First-principles data

* PtTe in R-3m: r2SCAN+rVV10 theoretical energy gap 0.00 eV [lab value: band gap 0 eV (a metal, no gap)]